Computed values

| Formula | Space group | System | Method | Bulk resistivity at room temperature [μΩ-cm] | measured |
|---|---|---|---|---|---|
| tetragonal ordered Mg₀.₅Zn₀.₅Ag | P4/mmm | - | DFT-r2SCAN | 5.3 | - |
| AgAl5 | P-3m1 | - | DFT-r2SCAN | 5.7 | - |
| cubic PdAg₇ intermetallic | Fm3̄m | - | DFT-r2SCAN | 2.2 | - |
| CaZnSi | Imma | on the lattice of CaAlSi | DFT-PBEsol | 20.1 | - |
| trigonal W₂Al intermetallic | P3̄m1 | - | DFT-PBEsol | 15.9 | - |
| tetragonal CaAuSi₃ (calcium gold silicide) | I4mm | with the lattice vectors of CaCuSi₃ | DFT-r2SCAN | 18.3 | - |
| hexagonal ScNiGe (scandium nickel germanide) | P6̄2m | - | DFT-PBEsol | 28.1 | - |
| trigonal SrLaZn₂Sb₂ (strontium lanthanum zinc antimonide) | P3̄m1 | with the lattice vectors of SrLaCu₂Sb₂ | DFT-PBEsol | 60.1 | - |
| tetragonal Ca₂Cu intermetallic | I4/mmm | - | DFT-r2SCAN | 14.7 | - |
| orthorhombic LaYPt₂ intermetallic | Amm2 | - | DFT-r2SCAN | 19.2 | - |
| trigonal Ta₃VW₂C₃ (tantalum vanadium tungsten carbide) | P3m1 | - | DFT-PBEsol | 21.5 | - |
| hexagonal PdTe | - | -2.4% biaxial strain parallel to (101̄0) | DFT-r2SCAN | 24.6 | unstrained PdTe (NiAs-type hexagonal, P63/mmc): resistivity = 61.7 μΩ cm (single crystal, 300 K, four-probe resistivity) |
| Ti2TaAl3 | P2/m | - | DFT-PBEsol | 21.9 | - |
| rhombohedral SrPd₂Au intermetallic | R3̄m | - | DFT-r2SCAN | 10.1 | - |
| orthorhombic LaRhNi intermetallic | Imma | - | DFT-PBEsol | 34.4 | - |
| tetragonal TaNb₂Ga intermetallic | P4/mmm | - | DFT-r2SCAN | 21.6 | - |
| Ti3C | Immm | - | DFT-PBEsol | 56.6 | - |
| ZrTaNb2N4 | P3m1 | - | DFT-r2SCAN | 35.5 | - |
| orthorhombic V₂W₃C₅ (vanadium tungsten carbide) | Amm2 | - | DFT-r2SCAN | 38.1 | - |
| tetragonal HfTiTaSn intermetallic | P4mm | - | DFT-r2SCAN | 33.0 | - |
| tetragonal Zr₃In₂Al intermetallic | P4/mmm | - | DFT-r2SCAN | 19.0 | - |
| orthorhombic V₅Ag intermetallic | Cmmm | - | DFT-r2SCAN | 37.4 | - |
| Ta4Pt3 | P6/mmm | - | DFT-PBEsol | 32.4 | - |
| orthorhombic TiWPtAl₅ intermetallic | Pmm2 | - | DFT-PBEsol | 56.7 | - |